crystal & symmetry & case & method & remark & result & measured \\
\hline
hexagonal CdS & P6$_3$mc & (10$\bar{1}$0)-oriented surface, 10.9 Å film & Stillinger-Weber (force field) & - & surface energy σ 0.80 J m⁻² & - \\
cubic AlAs & - & - & r²SCAN+rVV10 & - & computed E$_g$ (direct) 2.351 eV & smallest direct gap 3.1 eV (zincblende, low temperature) \\
monoclinic PdPtTe$_4$ & C2/m & - & PBEsol & - & electronic density of states near the Fermi level (within about 0.4 eV) 0.442 states/eV per atom; direction-averaged Drude plasma frequency 4.550 eV; directionally averaged resistivity–mean free path product 17.10 10⁻¹⁶ Ω m² & - \\
monoclinic GeCSi$_2$O$_8$ & C2 & - & r2SCAN & - & m$_e$* 0.59 m0 & - \\
α-YAl$_3$ & - & neutral Y vacancy (V$_\text{Y}$), 24-atom cell, Y-rich & LAK & doubtful: it includes the strain energy of another functional's geometry & ΔE$_f$ 3.36 eV & - \\
orthorhombic Sn$_2$GeSiO$_8$ & Cmm2 & - & r²SCAN+D3(BJ) & - & computed widest DOS gap near the Fermi level E$_F$ 2.202 eV; computed energy gap between occupied and unoccupied states 2.202 eV & - \\
Y2ScInAlN5 & Imm2 & - & r2SCAN & - & computed E$_g$ 1.29 eV & - \\
FePdNi2 & P4/mmm & - & PBEsol & - & electronic density of states near the Fermi level (within about 0.4 eV) 0.866 states/eV per atom; spin polarization near E$_F$ -61.27 %; largest atomic spin magnetic moment 3.049 Bohr magnetons & - \\
CoNiSi4 & R-3m & - & LDA & doubtful: it includes the strain energy of another functional's geometry & ΔH$_f$ -0.57 eV atom⁻¹ & - \\
hexagonal MoN & P6$_3$/mmc & Mn replacing Mo (Mn$_\text{Mo}$) (site 1 of 2), under -0.8% of biaxial strain in the (0001) plane, 1 in 16 & r2SCAN & - & electronic density of states near the Fermi level (within about 0.4 eV) 0.365 states/eV per atom; spin polarization near E$_F$ 10.52 %; net spin magnetic moment per cell 3.408 Bohr magnetons; largest atomic spin magnetic moment 3.377 Bohr magnetons & - \\
cubic ordered Na$_{0.75}$Li$_{1.25}$Se & P$\bar{4}$3m & - & PBE+D3 & doubtful: it includes the strain energy of another functional's geometry & ΔH$_f$ -1.18 eV atom⁻¹ & - \\
InGaZnO4 & R3m & Pb substituting for Ga, 1 in 4 & LDA & doubtful & net spin magnetic moment per cell 0.119 Bohr magnetons; largest atomic spin magnetic moment 0.053 Bohr magnetons & - \\
HfZrN & Cmmm & - & r2SCAN & - & electronic density of states near the Fermi level (within about 0.4 eV) 0.421 states/eV per atom & - \\
rhombohedral ordered CdS$_{0.8}$Se$_{0.2}$ & R3m & - & PBEsol & doubtful: it relaxed to a cell whose proportions differ from the given one's by over 8% & computed widest DOS gap near the Fermi level E$_F$ 0.655 eV; computed energy gap between occupied and unoccupied states 0.655 eV & - \\
4H-PbI$_2$ & - & free-standing 2D crystal, 3 layers & PBE0@PBE & - & ionisation energy 7.08 eV & - \\
orthorhombic AuAg$_9$Bi$_2$ & Cmmm & - & rSCAN & doubtful: it includes the strain energy of another functional's geometry & ΔH$_f$ 0.06 eV atom⁻¹ & - \\
InGaAl2O6 & R3 & neutral Al vacancy (site 1 of 2), 40-atom cell, from the pure elements & SevenNet-l3i5 (machine-learned potential) & - & ΔE$_f$ 11.06 eV & - \\
cubic AlSb & F$\bar{4}$3m & (110)-oriented surface, 19.5 Å film & MACE-MPA-0+D3(BJ) (machine-learned potential) & - & surface energy σ 0.74 J m⁻² & - \\
BiSbTe$_3$ & - & neutral Te vacancy (V$_\text{Te}$) (next to 2 Bi and 1 Sb) in a sheet, 20-atom cell & SCAN & doubtful & conduction band minimum below the vacuum level 4.41 eV & - \\
monoclinic Fe$_4$Ni & C2/m & - & PBEsol & - & shortest interatomic distance 2.401 Å & - \\
4H-GaSe & - & free-standing 2D crystal, 1 layer & PBE+D4 & - & computed E$_g$ (direct) 2.169 eV & GaSe (P63mc): band gap 3.5 eV (film, 1 layer, 77 K, scanning tunnelling spectroscopy) \\
monoclinic Y$_6$TaNbO$_{14}$ & C2/m & - & MACE-MPA-0 (machine-learned potential) & - & θ$_D$ from elastic constants 538.2 K & - \\
tetragonal ordered Ge$_{0.5}$Si$_{0.5}$O$_2$ & P$\bar{4}$2$_1$m & (100)-oriented surface, 8.6 Å film & PBE0@PBE & - & ionisation energy 10.20 eV & - \\
tetragonal TaVN & P4/nmm & (100)-oriented surface, 6.1 Å film & PBE & - & mean nearest-neighbour distance 2.059 Å; z$_{max}$ − z$_{min}$ of the slab's atomic positions 4.625 Å; shortest interatomic distance 1.962 Å & - \\